Simulation summary

r²SCAN run on Fe2Cd (space group Fd-3m) finished: G = 44 GPa, elastic modulus (E) = 118 GPa
r²SCAN run on Zr2Fe3Al (space group P63/mmc) finished: G = 81 GPa, elastic modulus (E) = 201 GPa
r²SCAN run on LaNi (space group Cmcm), treated as non-magnetic finished: G = 12.8 GPa, elastic modulus (E) = 35.6 GPa
r²SCAN run on pyrochlore gadolinium zirconate finished: G = 95 GPa, elastic modulus (E) = 242 GPa [experiment: shear modulus 92 GPa (ultrasonic pulse-echo), Young's modulus 236 GPa (ultrasonic pulse-echo)]
r²SCAN run on Ni6AlSi (space group P4/mmm) finished: G = 113 GPa, elastic modulus (E) = 290 GPa
r²SCAN run on MnFe4 (space group Fmmm) finished: G = 47 GPa, elastic modulus (E) = 123 GPa
r²SCAN+rVV10 run on Sr2Ca2P2O (space group I4/mmm) finished: G = 47 GPa, elastic modulus (E) = 112 GPa
r²SCAN+rVV10 run on Sc4Bi3Se (space group Cmmm) finished: G = 42 GPa, elastic modulus (E) = 105 GPa
r²SCAN run on Ca4HgO5 (space group C2/m) finished: G = 54 GPa, elastic modulus (E) = 140 GPa
r²SCAN run on YCu3Cr4O12 (space group Im-3) finished: G = 127 GPa, elastic modulus (E) = 322 GPa
r²SCAN run on LiPdBe4 (space group F-43m) finished: G = 80 GPa, elastic modulus (E) = 195 GPa
r²SCAN run on TeSeO4 (space group Ima2) finished: G = 22 GPa, elastic modulus (E) = 56 GPa
r²SCAN+U run on GaMoO4 (space group I41md) finished: G = 105 GPa, elastic modulus (E) = 271 GPa
LDA run on Mg14AlBi (space group P-6m2) finished: G = 16 GPa, elastic modulus (E) = 43.8 GPa
GGA-PBEsol run on NaPt6Ge4 (space group P-6m2) finished: G = 39 GPa, elastic modulus (E) = 108 GPa
r²SCAN+U+rVV10 run on Cu3Mo2O9 (space group Pnma) finished: G = 29 GPa, elastic modulus (E) = 75 GPa
r²SCAN+U run on CuCdF4 (space group I4/mcm) finished: G = 36 GPa, elastic modulus (E) = 98 GPa
r²SCAN run on Ti8ON7 (space group Fm-3m) finished: G = 186.1 GPa, elastic modulus (E) = 458 GPa
r²SCAN+rVV10 run on BaSrMgAs2 (space group Cmc21) finished: G = 26 GPa, elastic modulus (E) = 65 GPa
r²SCAN run on SiPN3 (space group P21) finished: G = 117 GPa, elastic modulus (E) = 277 GPa
r²SCAN run on Er2CoAl3 (space group P63/mmc) finished: G = 66 GPa, elastic modulus (E) = 160 GPa
GGA-PBEsol run on Th3TlC2 (space group P63/mmc) finished: G = 32 GPa, elastic modulus (E) = 86 GPa
r²SCAN run on orthorhombic potassium chlorate(VII) finished: G = 10 GPa, elastic modulus (E) = 25 GPa
r²SCAN run on V2AlC MAX phase (space group P63/mmc) finished: G = 139 GPa, elastic modulus (E) = 333 GPa [experiment: shear modulus 116 GPa, Young's modulus 277 GPa (polycrystal, sound velocity)]
r²SCAN run on eta-Mn3N2 (space group I4/mmm) finished: G = 93 GPa, elastic modulus (E) = 229 GPa
r²SCAN run on L12 Fe3Ge finished: G = 74 GPa, elastic modulus (E) = 194 GPa
r²SCAN+U+rVV10 run on Ba2CuF6 (space group Cmce) finished: G = 27 GPa, elastic modulus (E) = 71 GPa
r²SCAN+U run on perovskite rubidium manganese trifluoride finished: G = 34 GPa, elastic modulus (E) = 87 GPa [experiment: shear modulus 34.1 GPa]
GGA-PBEsol run on Co3Si (space group P63/mmc) finished: G = 115 GPa, elastic modulus (E) = 303 GPa
r²SCAN run on In2TiO5 (space group Pnma) finished: G = 81 GPa, elastic modulus (E) = 213 GPa
r²SCAN+U run on NaCrF4 (space group P21/c) finished: G = 19 GPa, elastic modulus (E) = 51 GPa
r²SCAN run on NiCd (space group Fd-3m) finished: G = 42 GPa, elastic modulus (E) = 112 GPa